DFT results

- Mg2P2Se6 in R-3, no spin: r2SCAN+rVV10 volume 23.9 Å³ per atom [expt.: Mg2P2Se6 (R-3): volume = 23.91 Å³/atom (diffraction)]
- monoclinic AuInBr$_{4}$ in C2/c: PBE volume 37.3 Å³ per atom
- ZrTeI in R-3m: r2SCAN+rVV10 volume 31.2 Å³ per atom
- triclinic AgTaCl$_{7}$ in P$\bar{1}$: r2SCAN volume 27.5 Å³ per atom
- tetragonal LaFe$_{4}$B$_{4}$ in P4$_{2}$/n: PBE volume 10.7 Å³ per atom
- tetragonal Mn2PtSn in I-4m2: r2SCAN volume 16.5 Å³ per atom
- NiAs-type PtSn in P63/mmc: rev-vdW-DF2 volume 20.5 Å³ per atom [expt.: volume = 19.78 Å³/atom (diffraction)]
- YCo3Ni2 in P6/mmm: PBE volume 13.7 Å³ per atom